DFT results

compound  symmetry  case  method  remark  result  lab value
InGaTe2  -  free-standing 2D crystal  HSEsol  -  calculated lowest direct bandgap 2.112 eV  -
ZrHfO4  P-4m2  -  RPBE  -  volume per atom 11.7 A^3/atom  -
NbC  P-6m2  -  MACE-MPA-0 (machine-learned potential)  -  volume per atom 11.8 A^3/atom  NbC (Fm-3m): volume = 11.16 Å³/atom (diffraction)
CdMgZn2Te4  Pmm2  +3% uniaxial strain along [010]  PBE+D3(BJ)  -  volume per atom 31.8 A^3/atom  -
CdZn3S4  P3m1  +1.5% biaxial strain parallel to (10-10)  r2SCAN+D4  -  energy relative to the unstrained structure 3.699 meV per atom; mean in-plane stress σ∥ (positive = tensile) 1.887 GPa  -
wurtzite MgTe  -  -  PBEsol  -  ρ 3.775 g/cm3; nearest-neighbor distance averaged over all atoms 2.788 Å; cell length a 4.562 Å; lattice parameter c 7.414 Å; average nearest-neighbor distance at the 4-coordinate Mg site 2.789 Å  density = 3.86 g/cm³ (wurtzite, calculated (X-ray) density), a = 4.54, c = 7.39 Å (wurtzite, 298 K)
Sc2Al2Sn  P4/mbm  -  PET-OMat-S (machine-learned potential)  -  elastic constant C44 56.66 GPa; isotropic Poisson ratio (VRH) 0.343  -
ThIrPb  P-62m  -  PBEsol  -  volume per atom 22.9 A^3/atom  -
beta-Si3N4  -  uniaxially strained by +0.75% along [0001]  GFN1-xTB (tight binding)  -  volume per atom 11.4 A^3/atom  unstrained Si3N4 (P63/m): volume = 10.42 Å³/atom (diffraction)
24R-SiC  R3m  +2.4% biaxial strain parallel to (10-10)  PBE  -  calculated lowest direct bandgap 2.768 eV  unstrained SiC (cubic, F-43m): smallest direct gap = 6.0 eV (300 K)
MoFeIr2B2  Pmn21  +1% biaxial strain in the (010) plane  PBEsol  -  net magnetization 0.34 Bohr magnetons per atom  -
NaAuCl2  P4/mmm  -  WC  -  formation enthalpy -1.01 eV atom⁻¹  -
Al2PAs  R3m  -1.5% uniaxial strain along [1-100]  PBEsol  -  lowest optical phonon frequency at Γ (imaginary shown as negative) 83.37 cm⁻¹; mean clamped-ion dielectric constant 8.886; long-wavelength refractive index n∞ averaged over polarisation directions 2.981  -
PdAg3  I4/mmm  uniaxially strained by -1.5% along [001]  EAM (force field)  -  lowest optical phonon frequency at Γ (imaginary shown as negative) 122.0 cm⁻¹  -
PbO  Pmn21  -  MS2  doubtful  electron band mass 0.26 m₀  -
2H-WSe2  P63/mmc  +1.6% uniaxial strain along [1-100]  PBE+D3(BJ)  -  volume per atom 20.0 A^3/atom  unstrained WSe2 (P63/mmc): volume = 20.26 Å³/atom (diffraction)
SnGe2Si3N8  Pm  -  PBE  -  d_min(Ge–first shell) 1.825 Å; maximum first-shell bond length around germanium 1.884 Å  -
Ge2Ga2Te5  P-3m1  -  LDA+SOC  -  average DOS within approximately ±0.2 eV of the Fermi level 0.405 states/eV per atom  -
AuCuFe2Bi2  P-4m2  -  LDA  -  net magnetization 0.82 Bohr magnetons per atom  -
wurtzite AlP  P63mc  +1% biaxial strain in the (0001) plane  GW (G0W0@PBE)  -  calculated VBM–CBM gap 2.71 eV  unstrained AlP (F-43m): band gap = 2.45 eV (300 K)
TiZrN2  P4/mmm  -  PBEsol  -  volume per atom 10.7 A^3/atom  -
Ge5Si3  P3m1  -  HSE06  -  calculated lowest direct bandgap 0.966 eV  -
cubic K2TeCl6  -  -  LDA  -  volume per atom 26.2 A^3/atom  volume = 28.96 Å³/atom (diffraction)
ZnO  -  uniaxially strained by +1.6% along [1-100]  HSE06@PBE  -  calculated lowest direct bandgap 2.433 eV  unstrained ZnO (P63mc): band gap = 3.44 eV (0 K)
Re2Se3Te  P3m1  -  r²SCAN  doubtful: it includes the strain energy of another functional's geometry  formation enthalpy -0.02 eV atom⁻¹  -
alpha-NaS  -  -  LDA  -  calculated VBM–CBM gap 0.58 eV  -
In2O3  R-3  sheared by +5.4% between the [0001] and [11-20] axes  BLYP+D3(BJ)  doubtful  hole eff. mass (directional harmonic avg.) 2.432 m₀  -
InAl2P2N  P3m1  -  r2SCAN+D3(BJ)-ATM  -  formation enthalpy -0.38 eV atom⁻¹  -
AgCuAl  P3m1  +2.25% shear strain between [1-100] and [11-20]  CHGNet 0.3.0 (machine-learned potential)  -  energy relative to the unstrained structure 0.597 meV per atom; shear stress σs 0.542 GPa  -
otavite (CdCO3)  R-3c  -  PBE+U  -  elastic constant C33 96.42 GPa; elastic constant C44 34.58 GPa; isotropic Poisson ratio (VRH) 0.346; longitudinal sound speed in the polycrystalline material 5.501 km s⁻¹; polycrystalline transverse sound velocity 2.672 km s⁻¹; Debye temperature (elastic) 391.3 K  -
WTiO4  Cmmm  +3% shear strain between [010] and [100]  PBEsol  -  calculated VBM–CBM gap 0.00 eV  -
NiCr2O4  Fd-3m  +3% biaxial strain in the (001) plane  r²SCAN  -  volume per atom 10.3 A^3/atom  unstrained NiCr2O4 (Fd-3m): volume = 10.24 Å³/atom (302 K, diffraction)